{"formula": "orthorhombic CdTe3Zn2", "sg": "Imm2", "xc": "DFT (LDA)", "remark": "doubtful: it includes the strain energy of another functional's geometry", "ΔH_f [eV per atom]": -0.3}
{"formula": "rhombohedral Fe3Hf", "sg": "R-3m", "xc": "DFT-r2SCAN", "ΔH_f [eV per atom]": 0.1}
{"formula": "orthorhombic SnO (tin monoxide)", "sg": "Cmc21", "xc": "rev-vdW-DF2", "ΔH_f [eV per atom]": -1.3, "measured": "SnO (P4/nmm): formation enthalpy -285.8 kJ/mol (298 K, Barin thermochemical tables)"}
{"formula": "TaTi3Si3Ge", "sg": "Pmm2", "xc": "DFT-PBE", "remark": "doubtful: it includes the strain energy of another functional's geometry", "ΔH_f [eV per atom]": -0.4}